HSE06 hybrid DFT run on Ba2Bi2O7 in Imma, no. 74 finished: lattice parameter a = 7.965 Å, length of lattice vector b = 11.00 Å, c = 8.144 Å, theoretical density = 7.491 g/cc, average nearest-neighbour interatomic distance = 2.167 Å
MACE-MPA-0 (machine-learned potential) run on Ag2Zn in I4/mmm, no. 139 (remark: without LO-TO splitting) finished: maximum zone-center phonon frequency (no LO-TO splitting) = 148 cm-1
DFT (PBEsol) run on Cs2ScAlTe4 in C2, no. 5, (001) plane strained biaxially by +3% finished: strain energy per atom = 4.730 meV atom⁻¹, mean in-plane stress (negative in compression) = 0.566 GPa
LAK run on SrAg2Zn in R-3m, no. 166 finished: volume = 26 Å³ per atom
HSE06 hybrid DFT run on GaIn2AlN4 in Cmmm, on the lattice of ScIn2AlN4 finished: computed VBM–CBM gap = 1.4 eV
HSE06 hybrid DFT run on NbWSiC3 in P3m1, no. 156 finished: formation energy per atom = 0.3 eV/atom
DFT (PBEsol) run on Cd6S3Se2Te in P3m1, no. 156 finished: formation energy per atom = -0.6 eV/atom
DFT (PBEsol) run on Tl3H2Br in Immm, no. 71, under 1.5 GPa pressure finished: length of lattice vector b = 5.947 Å, theoretical density = 9.184 g/cc, mean Br-site bond distance (CN = 6) = 3.145 Å
optB88-vdW run on CaMgAl in Imma, no. 74 finished: density of electronic states g(E) within roughly 0.2 eV on either side of the Fermi level = 0.593 states/eV per atom
r2SCAN+rVV10 run on Cs2RbInI4 in P2/m, no. 10 (remark: doubtful) finished: me* = 0.55 m_0
r2SCAN meta-GGA run on MgGa2O4 in Cmcm, no. 63, in the unit cell of MgAl2O4 (remark: without LO-TO splitting) finished: maximum zone-center phonon frequency (no LO-TO splitting) = 809 cm-1; vs expt.: unstrained MgGa2O4 (alloy, Fd-3m): highest zone-centre phonon 752.2 cm⁻¹ (Raman)
r2SCAN meta-GGA run on HfThCl8 in I-4m2, no. 119, (110) plane strained biaxially by +0.5% finished: computed smallest direct gap = 3.835 eV
DFT (PBEsol) run on MgZnPoTe in Cc, no. 9 (remark: without LO-TO splitting) finished: maximum zone-center phonon frequency (no LO-TO splitting) = 250 cm-1
DFT (PBEsol) run on FePTe in P2_1/c, no. 14, in the unit cell of FeAsTe finished: computed smallest direct gap = 0.702 eV
r2SCAN meta-GGA run on Lu2O3 in Pnma, on the lattice of Y2O3 finished: static relative permittivity = 50; vs expt.: unstrained Lu2O3 (Ia-3): static permittivity 12.9 (293 K, at 0.5 to 1.5 MHz)
DFT (PBEsol) run on LaYNiCu in Amm2 finished: volume = 21 Å³ per atom
r2SCAN meta-GGA run on Ba2SrZr3O9 in P6_3/mmc, no. 194 (remark: doubtful: the cell and its end members may not have kept one structure) finished: enthalpy of mixing ΔH_mix from the P63/mmc end members BaZrO3 and SrZrO3 = 8.247 meV atom⁻¹
HSE06 hybrid DFT run on SrIrNi in Imma, no. 74 finished: volume = 18 Å³ per atom
HSE06 hybrid DFT run on Au2In2Sb in P-3m1, no. 164, -3% strain applied along the [11-20] axis finished: computed VBM–CBM gap = 0.0 eV
r2SCAN meta-GGA run on Zn2Hf2BiSb in Imma finished: average distance d_avg from Sb to the 9 nearest atoms = 3.020 Å
r2SCAN meta-GGA run on KLuSe2 in P-3m1, no. 164, +2% biaxial strain in (10-10), no Poisson relaxation finished: strain energy per atom = 6.674 meV atom⁻¹, mean in-plane stress (negative in compression) = 1.807 GPa
DFT (PBEsol) run on BaSrFe2C6 in Fm-3m (remark: without LO-TO splitting) finished: maximum zone-center phonon frequency (no LO-TO splitting) = 658 cm-1
HSE06+D3(BJ) run on InZn3GaSe6 in R3m, no. 160 finished: computed smallest direct gap = 0.462 eV, orientationally averaged effective hole mass (harmonic average) = 0.278 m_0
r2SCAN meta-GGA run on Sc2SeP in R3m, no. 160 finished: formation energy per atom = -1.8 eV/atom